Calculated properties

crystal; space group; case; method; computed band gap [eV]; expt.
MoSTe; R3m, No. 160; biaxially strained by -1.2% in the (0001) plane; LDA (VWN); 0.36; -
PZO; Pm-3m, No. 221; using the PbTiO3 cell parameters; DFT (PBEsol); 2.30; -
HZO; Pc, No. 7; ε_[001] = +0.5%, uniaxial; DFT (PBE); 3.91; -
A-type lanthana; -; under 3 GPa; PBE0@PBE; 6.51; La2O3 (P-3m1) at ambient pressure: band gap 5.4 eV
Ge2SSe; P21/m, No. 11; ε_[010] = +0.75%, uniaxial; GW (G0W0@PBE); 1.22; unstrained Ge2SSe (alloy, Pnma): band gap 1.38 eV (polarised absorption and photoreflectance)
2H-tungsten diselenide; -; biaxially strained by -1.5% in the (0001) plane; GFN1-xTB (tight binding); 1.33; unstrained WSe2 (P63/mmc): band gap 1.2 eV (indirect)
cesium silver indium bromide; Fm-3m, No. 225; using the Cs2AgInCl6 cell parameters; DFT (PBEsol); 0.00; Cs2AgInBr6 (cubic double perovskite, Fm-3m): optical gap 1.57 eV (film, 300 K, UV-vis-NIR absorption corrected for interference)
Tl2ClI; Amm2; -3% uniaxial strain along [100]; hybrid DFT (HSE06); 2.23; -
Ag2CuAl2; I4/mmm; -; DFT (r2SCAN); 0.00; -
FeMn2CSn; P4/mmm, No. 123; -; DFT (PBEsol); 0.00; -
AlB7N8; Cmm2; -; PBEsol+D3(BJ); 3.90; -
MnS; P63/mmc; at 9 GPa; WC; 0.00; -
GeSiO4; Cmmm, No. 65; -; hybrid DFT (HSE06); 4.37; -
silver(I) carbonate; C2/m, No. 12; under 7.5 GPa; GLLB-SC; 1.33; Ag2CO3 (monoclinic, P21/m) at ambient pressure: band gap 2.5 eV
zirconium tetrabromide; P2/c, No. 13; +3% (001) biaxial strain, out-of-plane dimension fixed; HSE06@PBE; 4.29; -
GeP2Se4; I-4m2, No. 119; -; DFT (PBE); 0.00; -
ZrO2; P42/nmc; -2.25% uniaxial strain along [110]; DFT (PBEsol); 3.98; unstrained ZrO2 (tetragonal, P42/nmc): band gap 5.8 eV
zinc blende aluminum antimonide; -; -; GW (G0W0@LDA); 1.62; band gap 1.62 eV (cubic, 298 K)
platinum diselenide; -; 2D sheet; HSE06@PBE; 1.90; -
θ-aluminum oxide; C2/m, No. 12; -; PBE+D3; 4.61; band gap 7.4 eV (θ)
Mo2Co; Fm-3m, No. 225; under 6 GPa; DFT (PBE); 0.00; -
ScZn2Se3F; P-6m2; -; optB88-vdW; 0.89; -
ThGa2; P6/mmm; +0.75% biaxial strain in the (0001) plane; DFT-LDA; 0.00; unstrained ThGa2 (phase not stated): band gap 0 eV (a metal, no gap)
rutile SnO2; P42/mnm; +1% biaxial strain in the (001) plane; DFT-LDA; 0.51; SnO2 (P42/mnm): band gap 3.7 eV (n-type)